Calculated properties

[WC] L21 TaCo2Al: average DOS within approximately ±0.2 eV of the Fermi level = 0.434 states/eV per atom, Fermi velocity averaged over the Fermi surface = 2.913 10⁵ m/s, spin polarization P close to the Fermi level = 19.58 %, maximum atom-resolved spin moment = 1.014 μB [experiment: ordered moment 0.75 μB (for Co)]
[PBEsol] In5GaP5As (space group P3m1), +1% biaxial strain in the (11-20) plane (remark: without LO-TO splitting): highest optical phonon frequency at Γ = 345 1/cm
[r2SCAN] Cs2ScAlTe4 (space group C2): softest optical mode frequency at q = 0 (negative if unstable) = 24.01 1/cm, relative permittivity εr (electronic contribution, averaged over directions) = 4.325, static refractive index n(0) averaged over directions = 2.080
[PBEsol] Ag2CdSiS4 (space group Pmn2_1), -2.4% biaxial strain in the (010) plane: softest optical mode frequency at q = 0 (negative if unstable) = 29.75 1/cm